DFT results

Within r2SCAN+rVV10, Se4S5 (space group C2) is found to have an O₂ uptake by weight in the first reaction step of 33.6 %.
ZnBe2N2 (space group P-4m2) was studied in DFT-r2SCAN, where its net spin moment equals 0.00 μB per atom.
Within DFT-r2SCAN, Co₄Mn₂NbTi (space group #166) is found to have an average volume per atom of 12.9 Å3/atom.
PdF2 (space group I41/amd) (double counting: following, kelvin: 600) was studied in PBEsol+DMFT at 600 K, paramagnetic, where its DMFT spectral gap in the paramagnetic state equals 3.7 eV, its largest screened local moment along one axis from paramagnetic DMFT equals 1.9 μB and its maximum instantaneous local moment along a single axis (DMFT) equals 1.90 μB.
Within r2SCAN, harmonic, LaSbBr6 (space group P3) is found to have a r2SCAN wavenumber of the lowest Γ-point optical phonon (negative when imaginary) of 39 cm⁻¹, a r2SCAN maximum zone-center phonon frequency without the nonanalytic correction of 210 cm⁻¹, a softest cell-doubling zone-boundary phonon in r2SCAN (imaginary frequencies given as negative) of 17 cm⁻¹, a largest-magnitude imaginary frequency in the r2SCAN phonon spectrum (shown as negative, 0 if none) of 0 cm⁻¹, a highest phonon frequency calculated with r2SCAN of 228 cm⁻¹ and a centre of gravity of the r²SCAN vibrational density of states of 100 cm⁻¹.
Within DFT-r2SCAN, GaNi₂Li₄Ge₂ (space group #156) is found to have an average volume per atom of 12.5 Å3/atom.
Within DD-r2SCANH, KNaCl2 (space group R-3m) is found to have a DD-r²SCANH Eg(min. direct) − Eg(fundamental) of 0.00 eV.
PtPd₂K₃Cs₃ (space group #189) was studied in DFT-PBE, where its net spin moment equals 0.00 μB per atom.
tripotassium vanadate (K₃VO₄) (space group #217) was studied in DFT-r2SCAN, where its ρ_calc equals 2.76 g/cm^3, its signed distance to the hull of all other phases (positive above) equals 71 meV/atom and its crystal binding energy relative to isolated atoms equals 4.62 eV atom⁻¹.
Within DFT-HSE06, Sn₃SrCs₄Se₉ (space group #146) is found to have a calculated electronic band gap of 2.63 eV.
Measurements on Sr2MnGaO5 (Ima2) find an ordered moment of 3.16 μB (for Mn, neutron powder diffraction). Within r2SCAN+U, Sr2MnGaO5 (space group P4/nmm) is found to have a largest atomic magnetic moment of 3.23 μB, a μ_0M_s of 0.00 T and an energetic preference for ferromagnetism over the lowest-lying alternative ordering of -16 meV per magnetic atom.
cesium hexachlorotechnetate(IV) (Cs₂TcCl₆) (space group #225) was studied in DFT-r2SCAN, where its ρ_calc equals 3.44 g/cm^3, its signed distance to the hull of all other phases (positive above) equals -181 meV/atom and its crystal binding energy relative to isolated atoms equals 3.44 eV atom⁻¹.
Within DFT-r2SCAN, CsNaCr2As2 (space group P4/nmm) is found to have an average volume per atom of 30.3 Å3/atom.
Within r2SCAN+U, Co₂Cs₂O₅ (space group #12) is found to have a largest atomic magnetic moment of 2.78 μB, a μ_0M_s of 0.00 T and an energetic preference for ferromagnetism over the lowest-lying alternative ordering of -220 meV per magnetic atom.
Within DFT-r2SCAN, Cu₄SiO₄ (space group #119) is found to have a ρ_calc of 4.40 g/cm^3, a signed distance to the hull of all other phases (positive above) of 132 meV/atom and a crystal binding energy relative to isolated atoms of 4.73 eV atom⁻¹.
Within r2SCAN linear response, KMnAs (space group P4/nmm) (transition: Néel) is found to have a paramagnetic Curie temperature θp from linear-response theory of -1818 K, a magnon bandwidth from linear-response theory of 118 meV and a magnon velocity from linear response of 35.4 km s⁻¹.
Within r2SCAN+rVV10, CuCs₃O₃ (space group #63) is found to have a net spin moment of 0.00 μB per atom.
Within r2SCAN+rVV10, double perovskite PtMgLa₂O₆ is found to have a ρ_calc of 7.98 g/cm^3, a signed distance to the hull of all other phases (positive above) of -75 meV/atom and a crystal binding energy relative to isolated atoms of 6.16 eV atom⁻¹.
Si2O3(OH)2·2H2O (space group Pna21) was studied in DD-r2SCANH, where its DD-r²SCANH Eg(min. direct) − Eg(fundamental) equals 0.00 eV.
ScOsB2 (space group Pnma) was studied in DFT-PBE, where its ΔEf equals -0.68 eV atom⁻¹.
InNaTe₂ (space group #140) was studied in an optimally tuned hybrid (PBE-based), where its tuned amount of Fock exchange in the short range equals 31.2 % and its position variance ⟨r²⟩ − ⟨r⟩² of the tuning Wannier function equals 3.00 Å².
Within r2SCAN+rVV10, Bi₂MgCs₄ (space group #166) is found to have a ρ_calc of 4.01 g/cm^3, a signed distance to the hull of all other phases (positive above) of 79 meV/atom and a crystal binding energy relative to isolated atoms of 1.94 eV atom⁻¹.
In the lab, CaIrO3 (Cmcm) shows a saturation moment per atom of 0.008 μB (polycrystal, 5 K, SQUID magnetometry). Within DFT-r2SCAN, CaIrO3 (space group Cmcm) (remark: the magnetic order is undecided) is found to have a net spin moment of 0.00 μB per atom.
TaFeGe (space group Amm2) was studied in DFT-r2SCAN, where its average volume per atom equals 14.5 Å3/atom.
V₃MgO₆ (space group #1) was studied in r2SCAN+U, where its ρ_calc equals 4.53 g/cm^3 and its signed distance to the hull of all other phases (positive above) equals 27 meV/atom.
Be₃Cu₂S₄ (space group #5) was studied in DFT-r2SCAN, where its average volume per atom equals 14.7 Å3/atom.
strontium diiodide (SrI₂) (space group #62) was studied in DFT-HSE06, where its calculated electronic band gap equals 4.53 eV.
Within DFT-r2SCAN, MoAgO₂F₄ (space group #2) is found to have a ρ_calc of 4.43 g/cm^3, a signed distance to the hull of all other phases (positive above) of 10 meV/atom and a crystal binding energy relative to isolated atoms of 4.24 eV atom⁻¹.
Yb₂B₃ (space group #63) (spin-restricted) was studied in DFT-r2SCAN, where its shear modulus equals 67 GPa and its Young's modulus E equals 155 GPa.
Within DFT-r2SCAN, VTiCoS₄ (space group #8) is found to have a ρ_calc of 4.14 g/cm^3, a signed distance to the hull of all other phases (positive above) of 8 meV/atom and a crystal binding energy relative to isolated atoms of 4.89 eV atom⁻¹.
Measurements on CdGa2Se4 (I-4) find a volume of 25.28 Å³/atom (diffraction). Within HSEsol, defect chalcopyrite cadmium selenogallate is found to have an average volume per atom of 25.2 Å3/atom.
Within DFT-r2SCAN, MnFe2P (space group Fm-3m) is found to have a ρ_calc of 7.68 g/cm^3, a signed distance to the hull of all other phases (positive above) of 303 meV/atom, a crystal binding energy relative to isolated atoms of 4.08 eV atom⁻¹ and a total density of states (TDOS) at EF of 0.49 per eV per atom.